DFT results

crystal; symmetry; system; theory; remark; volume [Å³/atom]; measured
tetradymite-type Sb2SeTe2; -; -1.6% biaxial strain in the (0001) plane; PBE+D3(BJ); -; 29.2; unstrained Sb2SeTe2 (R-3m): volume 30.32 Å³/atom (302 K, diffraction)
MoWS4; P-6m2, hexagonal; -; PBE+D3(BJ); -; 17.3; -
MoNb2O6; P4_2/mnm, tetragonal; -; PBEsol; -; 11.4; -
Al3In3Sb3PAs2; Cm, monoclinic; at 2 GPa; CHGNet 0.3.0 (machine-learned potential); doubtful: it relaxed to a cell whose proportions differ from the given one's by over 8%; 27.1; -
VTaK2O6; P4/mmm, tetragonal; -; MACE-MPA-0 (machine-learned potential); -; 12.4; -
SnMoS4; P-4m2, tetragonal; -; LDA; -; 18.6; -
Mn2PF; R-3m, rhombohedral; -; PBEsol; not the ground state; 13.3; -
ZrSiO4 (zirconium silicate); I-4m2, tetragonal; -; PBEsol; -; 11.4; ZrSiO4 (I41/amd): volume 10.97 Å³/atom (diffraction)